InGaSeTe (P-3m1), under biaxial strain of -1% in the (0001) plane; PBE+D3(BJ); length of lattice vector a: 4.004 Å; unit-cell edge length c: 16.82 Å; density: 5.562 g cm⁻³; mean nearest-neighbour distance: 2.630 Å; minimum first-shell coordination distance d<sub>min</sub> of In: 2.619 Å; d<sub>max</sub> from In to its first coordination shell: 2.797 Å
CdBr<sub>2</sub>, isolated sheet; GGA-PBE; conduction band minimum below the vacuum level: 4.10 eV
Pb<sub>3</sub>HfZr<sub>2</sub>O<sub>9</sub> (P3m1); GGA-PBEsol; length of lattice vector a: 5.852 Å; unit-cell edge length c: 7.276 Å; density: 8.671 g cm⁻³; mean nearest-neighbour distance: 2.108 Å; minimum first-shell coordination distance d<sub>min</sub> of Hf: 2.018 Å; d<sub>max</sub> from Hf to its first coordination shell: 2.140 Å
Zr<sub>2</sub>N<sub>2</sub>ClBr, isolated sheet; r²SCAN (remark: doubtful); conduction band minimum below the vacuum level: 4.81 eV
CdHg<sub>3</sub>Te<sub>4</sub> (P-43m); GGA-PBEsol; B<sub>0</sub>: 42 GPa
Hf3ZrO8 (I-42m); r²SCAN; calculated smallest valence-to-conduction band gap at the same k-point: 5.053 eV
Sn<sub>2</sub>Si (P3m1); GGA-PBEsol; lowest zone-center optical phonon frequency (negative if imaginary): 34.88 cm⁻¹
MoRuN<sub>2</sub> (Pnnm); GGA-PBE; enthalpy of formation: 0.12 eV atom⁻¹
AlCu (P63/mmc), on the lattice of SnCu; MACE-MPA-0 (machine-learned potential); lowest zone-center optical phonon frequency (negative if imaginary): 54.77 cm⁻¹
AlSi<sub>2</sub>NbO<sub>8</sub> (I-4m2); r²SCAN; volume per atom: 9.7 Å^3/atom
BeZn<sub>3</sub>S<sub>4</sub> (P3m1); PET-OMAD-S (machine-learned potential); enthalpy of formation: -0.86 eV atom⁻¹
ScCu3Se3 (R-3), +3% biaxial strain in the (0001) plane, other dimensions held; GGA-PBEsol; calculated band gap: 0.84 eV
HgCr2S4 (Fd-3m), -3% uniaxial strain along [110]; r²SCAN (remark: doubtful: so small a gap may close between the k-points); calculated band gap: 0.05 eV [measured: unstrained HgCr2S4 (Fd-3m): optical gap 1.4 eV (optical absorption edge)]
rocksalt CsF (Fm-3m), under biaxial strain of +4.5% in the (001) plane; GW (G0W0@PBEsol); calculated smallest valence-to-conduction band gap at the same k-point: 8.316 eV
PbCl<sub>2</sub>, isolated sheet, biaxially strained in plane by +3%; HSE; conduction band minimum below the vacuum level: 3.92 eV
TaNbP<sub>2</sub> (Pmm2); PET-OMAD-S (machine-learned potential); volume per atom: 15.5 Å^3/atom
NaCl-type CsBr; GGA-PBE (remark: without LO-TO splitting); ω<sub>max</sub>(Γ): 64 cm⁻¹ [measured: CsBr (Pm-3m): highest zone-centre phonon 76.39 cm⁻¹ (measured phonon dispersion)]
In<sub>2</sub>Ga<sub>2</sub>AlAs<sub>5</sub> (R3m), R3m ordering, 14% unlike pairs; revPBE+D3(BJ) (remark: doubtful: so small a gap may close between the k-points); calculated band gap: 0.02 eV
8H-ZnS (P6<sub>3</sub>mc), under biaxial strain of +1.2% in the (0001) plane; r²SCAN; E<sub>strained</sub> − E<sub>unstrained</sub>: 2.687 meV/atom; mean in-plane normal stress in the tension-positive convention: 1.992 GPa
3C-Ag; GGA-PBE; volume per atom: 17.9 Å^3/atom [measured: volume 17.06 Å³/atom (diffraction)]
IrMoO<sub>5</sub> (Amm2), under biaxial strain of -2.4% in the (001) plane; r²SCAN; length of lattice vector a: 3.673 Å; lattice parameter b: 3.827 Å; unit-cell edge length c: 12.52 Å; density: 6.947 g cm⁻³; mean nearest-neighbour distance: 1.856 Å; minimum first-shell coordination distance d<sub>min</sub> of Ir: 1.836 Å
Cd<sub>2</sub>HgZnS<sub>4</sub> (P3m1), -1% uniaxial strain parallel to [11-20]; GGA-PBEsol; E<sub>strained</sub> − E<sub>unstrained</sub>: 0.452 meV/atom; applied uniaxial stress (σ > 0 for tension): -0.524 GPa
Ca<sub>2</sub>CuS<sub>3</sub> (P-6); GGA-PBE; volume per atom: 27.7 Å^3/atom
wurtzite AlN, +1.2% uniaxial strain parallel to [0001]; HSE06@PBE; calculated band gap: 5.54 eV [measured: unstrained AlN (adamantine, P63mc): band gap 6.2 eV (300 K)]